Computed values

[DFT-r2SCAN] Ac2SeSBr2 in P-4m2, +0.5% biaxial strain in the (001) plane: unit-cell parameter a = 5.223 Å, unit-cell edge length c = 7.388 Å, density = 5.973 g/cm^3, nearest-neighbor distance averaged over all atoms = 3.150 Å, minimum distance from Br to its nearest neighbors = 3.385 Å, first-shell Br bond distance (max.) = 3.694 Å
[DFT-r2SCAN] zirconium(IV) molybdate in Pmn21, #31, -1% uniaxial strain along [001]: unit-cell parameter a = 5.924 Å, cell length b = 7.368 Å, unit-cell edge length c = 9.102 Å, density = 3.437 g/cm^3, nearest-neighbor distance averaged over all atoms = 1.781 Å, minimum distance from Mo to its nearest neighbors = 1.693 Å; vs measured: ZrMo2O8 (Pmn21): a = 5.88, b = 7.316, c = 9.139 Å (295 K, time-of-flight neutron powder diffraction, on the paper's own axes); unstrained ZrMo2O8 (monoclinic, C2/c): density 4.771 g/cm³ (powder, X-ray density, X-ray diffraction)
[DFT-r2SCAN] Ti4NiPd in P4/mmm, #123: unit-cell parameter a = 3.041 Å, unit-cell edge length c = 9.858 Å, density = 6.496 g/cm^3, nearest-neighbor distance averaged over all atoms = 2.672 Å, Pd–neighbour distance averaged over the 14 closest atoms = 2.920 Å
[DFT-r2SCAN] CaYPt2 in P4/mmm, #123, +0.75% uniaxial strain along [001]: unit-cell parameter a = 3.476 Å, unit-cell edge length c = 7.023 Å, density = 10.16 g/cm^3, nearest-neighbor distance averaged over all atoms = 2.985 Å, minimum distance from Pt to its nearest neighbors = 2.948 Å, first-shell Pt bond distance (max.) = 3.769 Å
[DFT-r2SCAN] Ta2TiSiC4 in P3m1, #156: unit-cell parameter a = 3.290 Å, unit-cell edge length c = 11.04 Å, density = 7.798 g/cm^3, nearest-neighbor distance averaged over all atoms = 1.992 Å
[DFT-r2SCAN] Mn2CoSn in F-43m, +1.2% uniaxial strain along [111]: unit-cell parameter a = 6.215 Å, density = 7.957 g/cm^3, nearest-neighbor distance averaged over all atoms = 2.678 Å, minimum distance from Sn to its nearest neighbors = 2.684 Å, first-shell Sn bond distance (max.) = 2.712 Å, ⟨ε_⊥⟩ = -0.341 %; vs measured: unstrained Mn2CoSn (F-43m): a = 6.059 Å (polycrystal, powder XRD)
[DFT-r2SCAN] Cs4Au2PAs in Amm2, #38: unit-cell parameter a = 6.758 Å, cell length b = 11.05 Å, unit-cell edge length c = 7.735 Å, density = 5.931 g/cm^3, nearest-neighbor distance averaged over all atoms = 3.046 Å
[DFT-HSE06] SrPtO3 in Imma, #74, +1% biaxial strain in the (100) plane: unit-cell parameter a = 5.446 Å, cell length b = 7.941 Å, unit-cell edge length c = 5.757 Å, density = 8.822 g/cm^3, nearest-neighbor distance averaged over all atoms = 2.108 Å, minimum distance from Pt to its nearest neighbors = 2.028 Å
[DFT-r2SCAN] half-Heusler LiMgAs: unit-cell parameter a = 6.157 Å, density = 3.021 g/cm^3, nearest-neighbor distance averaged over all atoms = 2.666 Å; vs measured: a = 6.22 Å (MgAgAs type)
[DFT-r2SCAN] GaB2P3 in P3m1, #156: unit-cell parameter a = 3.411 Å, unit-cell edge length c = 8.523 Å, density = 3.563 g/cm^3, nearest-neighbor distance averaged over all atoms = 2.022 Å, minimum distance from Ga to its nearest neighbors = 2.218 Å, first-shell Ga bond distance (max.) = 2.332 Å
[DFT-r2SCAN] Au2AgIn2Sn in P-4m2, -2.25% biaxial strain in the (001) plane: unit-cell parameter a = 4.538 Å, unit-cell edge length c = 6.692 Å, density = 10.24 g/cm^3, nearest-neighbor distance averaged over all atoms = 2.818 Å, minimum distance from Sn to its nearest neighbors = 2.815 Å, first-shell Sn bond distance (max.) = 2.815 Å
[DFT-r2SCAN] LaPt2Ag3 in P6/mmm: unit-cell parameter a = 5.454 Å, unit-cell edge length c = 4.637 Å, density = 11.85 g/cm^3, nearest-neighbor distance averaged over all atoms = 2.822 Å
[DFT-r2SCAN] Ti6Cd2Cu in Fmmm, #69, +2.25% uniaxial strain along [010]: unit-cell parameter a = 3.925 Å, cell length b = 12.22 Å, unit-cell edge length c = 12.91 Å, density = 6.176 g/cm^3, nearest-neighbor distance averaged over all atoms = 2.771 Å, minimum distance from Cu to its nearest neighbors = 2.761 Å
[DFT-r2SCAN] Rb2Li2ThO4 in C2/m, #12, +1.5% biaxial strain in the (010) plane: unit-cell parameter a = 12.98 Å, cell length b = 3.609 Å, unit-cell edge length c = 6.837 Å, density = 5.360 g/cm^3, nearest-neighbor distance averaged over all atoms = 2.244 Å, minimum distance from O to its nearest neighbors = 1.961 Å
[r2SCAN+D3(BJ)] BiSbTe3 in P2/m, #10, at 1.5 GPa: unit-cell parameter a = 7.457 Å, cell length b = 4.292 Å, unit-cell edge length c = 10.45 Å, density = 7.299 g/cm^3, nearest-neighbor distance averaged over all atoms = 3.029 Å, minimum distance from Te to its nearest neighbors = 2.976 Å
[DFT-r2SCAN] NbCoMo4 in Cmm2, #35, +0.8% biaxial strain in the (001) plane: unit-cell parameter a = 3.263 Å, cell length b = 4.352 Å, unit-cell edge length c = 12.83 Å, density = 9.763 g/cm^3, nearest-neighbor distance averaged over all atoms = 2.598 Å, minimum distance from Co to its nearest neighbors = 2.470 Å